{"compound": "tetragonal VFeO₄", "space_group": "I-4m2, #119", "method": "EV93", "maximum site-projected spin moment [μB]": 3.824, "measured": "VFeO4 (P-1): ordered moment = 4.51 μB (for Fe, the largest of three sites, along the ellipse's major axis, at 2 K, by neutron diffraction)"}
{"compound": "BaHfAu2Ga2", "space_group": "P-6m2", "system": "(11-20) surface, 8.9 Å film", "method": "HISS+SOC", "computed E_gap [eV]": 0.00}
{"compound": "monoclinic Al₂VCl₈", "space_group": "C2/c, #15", "system": "point defect Heᵢ⁰, 44-atom cell", "method": "r²SCAN+D3(BJ)", "cell spin magnetic moment [μB]": 12, "maximum site-projected spin moment [μB]": 2.604}
{"compound": "rhombohedral Ni₆Fe", "space_group": "R-3, #148", "system": "(10-11) slab, 4.1 Å film", "method": "HSE06", "net spin moment [μB/atom]": 1.18}
{"compound": "tetragonal PdPt₃Fe₄", "space_group": "P4/mmm, #123", "system": "point defect Pt_Fe⁰, 32-atom cell", "method": "PBEsol", "DOS within ~0.4 eV of EF [states/eV per atom]": 0.789, "spin polarization near EF [%]": -34.31, "cell spin magnetic moment [μB]": 49.58, "maximum site-projected spin moment [μB]": 2.972}
{"compound": "hexagonal TaB₂", "system": "point defect Nb_Ta, 1 in 8", "method": "optB86b-vdW", "DOS within ~0.4 eV of EF [states/eV per atom]": 0.319}
{"compound": "Mn₂PbBr₆", "system": "point defect I_Br (next to 3 Mn) in a sheet, 1 in 18", "method": "r²SCAN+rVV10", "cell spin magnetic moment [μB]": 30, "maximum site-projected spin moment [μB]": 4.627}
{"compound": "trigonal Ga₂InN₂As", "space_group": "P3m1, #156", "system": "point defect N_As⁰ (site 1 of 2), 48-atom cell", "method": "r2SCAN", "computed E_LUMO − E_HOMO [eV]": 0.000}
{"compound": "Ru₂ZrSi₂", "system": "(100) film, about 8 Å thick (on the ordered crystal's own axes), with Pd for the outermost Ru", "method": "r2SCAN", "net spin moment [μB/atom]": 0.09}
{"compound": "trigonal In₃Ir₂", "space_group": "P-3m1, #164", "system": "(0001) slab, 11.0 Å film", "method": "WC", "remark": "doubtful: it includes the strain energy of another functional's geometry", "surface energy γ [J m⁻²]": 1.12}
{"compound": "rhombohedral Bi₂Sr₃", "space_group": "R-3, #148", "method": "HSE06", "enthalpy of formation [eV/atom]": -1.06}
{"compound": "AgCu9", "space_group": "Cmmm", "method": "r2SCAN", "lattice parameter a [Å]": 3.654, "unit-cell edge length b [Å]": 18.06, "lattice parameter c [Å]": 3.652, "volumetric mass density [g/cm^3]": 9.366, "average distance from each atom to its closest neighbor [Å]": 2.528, "minimum distance between any two atoms [Å]": 2.514}
{"compound": "WTa₂", "system": "(001) film, about 10 Å thick, with Ti for the outermost Ta", "method": "HSEsol", "computed E_gap [eV]": 0.00}
{"compound": "trigonal Ga₆SbAs₅", "space_group": "P31m, #157", "system": "(10-10) slab, 6.1 Å film", "method": "PBEsol", "surface energy γ [J m⁻²]": 0.62}
{"compound": "monoclinic WNb₂S₆", "space_group": "C2/m, #12", "system": "sheet, 1 layer", "method": "MACE-MPA-0 (machine-learned potential)", "remark": "doubtful: it includes the strain energy of another functional's geometry", "enthalpy of formation [eV/atom]": -0.84}
{"compound": "Ge2Bi2Se5", "space_group": "P-3m1", "system": "sheet, 1 layer", "method": "GW (G₀W₀@r²SCAN)", "computed Eg^dir [eV]": 1.055}
{"compound": "Ca2ScO3", "space_group": "Immm", "method": "PBEsol", "DOS within ~0.2 eV of EF [states/eV per atom]": 0.257, "modulus of rigidity (Hill average) [GPa]": 95.45, "Hill Young's modulus EH [GPa]": 232.7, "VRH Poisson's ratio": 0.219, "polycrystalline longitudinal elastic wave velocity vl [km/s]": 8.277, "transverse acoustic velocity vT in polycrystalline form [km/s]": 4.966}
{"compound": "Tm", "system": "(001) film, about 8 Å thick, with La for the outermost Tm", "method": "PBEsol", "remark": "doubtful", "DOS within ~0.2 eV of EF [states/eV per atom]": 4.314, "spin polarization near EF [%]": -45.45}
{"compound": "tetragonal SiO₂", "space_group": "I-42d, #122", "method": "r²SCANh", "computed largest energy gap near the Fermi level [eV]": 7.465, "computed E_LUMO − E_HOMO [eV]": 7.465, "measured": "SiO2 (phase not stated): band gap = 9.0 eV (300 K)"}
{"compound": "orthorhombic Pt₃Zr₂Si₄", "space_group": "Cmce, #64", "method": "PBEsol", "bulk modulus K [GPa]": 199}
{"compound": "tetragonal SnPd₄Ba₂Sb₃", "space_group": "P-4m2, #115", "system": "point defect V_Ba⁰, 30-atom cell, from the pure elements", "method": "rev-vdW-DF2", "remark": "doubtful: it includes the strain energy of another functional's geometry", "defect formation energy [eV]": 3.68}
{"compound": "monoclinic CdZnSnCaO₄", "space_group": "Pm, #6", "method": "PBEsol", "remark": "doubtful", "average electronic part of the relative permittivity": 5.948, "zero-frequency electronic refractive index (directional average)": 2.439}
{"compound": "tetragonal Ir₃Fe", "space_group": "P4/mmm, #123", "system": "point defect Sb_Ir (site 2 of 2), 1 in 24", "method": "r2SCAN", "DOS within ~0.4 eV of EF [states/eV per atom]": 0.879, "spin polarization near EF [%]": -2.15, "maximum site-projected spin moment [μB]": 3.290}
{"compound": "tetragonal ZnHg₂STe₂", "space_group": "I-4m2, #119", "system": "(100) slab, 8.7 Å film", "method": "HSEsol", "conduction band minimum below the vacuum level [eV]": 4.26}
{"compound": "rhombohedral TiSrF₆", "space_group": "R-3m, #166", "method": "SOGGA", "conduction-band effective mass [mₑ]": 4.46}
{"compound": "hexagonal Cu₂LaMg", "space_group": "P6₃/mmc, #194", "system": "(10-10) slab, 11.9 Å film", "method": "HSE06", "remark": "doubtful: it includes the strain energy of another functional's geometry", "surface energy γ [J m⁻²]": 1.23}
{"compound": "triclinic Pb₃TiCa₂O₁₀", "space_group": "P-1, #2", "method": "PBEsol", "volumetric mass density [g/cm^3]": 6.918, "average distance from each atom to its closest neighbor [Å]": 2.055, "lattice parameter a [Å]": 5.374, "unit-cell edge length b [Å]": 6.307, "lattice parameter c [Å]": 7.543, "average nearest-neighbor distance around Ti (CN = 4) [Å]": 1.963}
{"compound": "Nb2Mo", "space_group": "I4/mmm", "method": "MACE-MPA-0 (machine-learned potential)", "enthalpy of formation [eV/atom]": -0.09}
{"compound": "potassium lanthanum yttrium oxide (K2LaYO4)", "space_group": "P2/m", "system": "Rb atom occupying a K lattice site (site 2 of 2), on 1 of 8 sublattice sites", "method": "sX-LDA", "computed largest energy gap near the Fermi level [eV]": 4.705, "computed E_LUMO − E_HOMO [eV]": 4.705}
{"compound": "monoclinic Ga₂In₂BAs₅", "space_group": "Cm, #8", "system": "point defect N_As (site 2 of 5), 1 in 15", "method": "HSE06", "computed largest energy gap near the Fermi level [eV]": 0.518, "computed E_LUMO − E_HOMO [eV]": 0.518}
{"compound": "orthorhombic CdZnLi₄Ge₂S₈", "space_group": "Amm2, #38", "method": "TASK", "computed E_gap [eV]": 3.35}
{"compound": "orthorhombic VTiZr₃N₅", "space_group": "Imm2, #44", "system": "(010) slab, 4.4 Å film", "method": "PBEsol", "remark": "not the ground state", "net spin moment [μB/atom]": 0.12}